zinc-blende BeS (F-43m) was studied in B3LYP, where its enthalpy of formation equals -1.30 eV atom⁻¹. As measured, BeS (F-43m) has a formation enthalpy of -1.21 eV/atom (298 K, thermochemical tables).
Nd3Ga3Ge2O10S3 (P-62c) was studied in vdW-DF2, where its enthalpy of formation equals -2.28 eV atom⁻¹.
zinc-blende MnS was studied in DFT (LDA), where its enthalpy of formation equals -0.37 eV atom⁻¹. In experiments on MnS (F-43m), the formation enthalpy is -47.6 kcal/mol, or -1.03 eV/atom (β, sphalerite, 298 K).
spinel ZnCr₂O₄ was studied in LAK, where its enthalpy of formation equals -2.39 eV atom⁻¹. Measurements on it find a formation enthalpy of -1539 kJ/mol, or -2.279 eV/atom (third-law analysis of published high-temperature equilibria).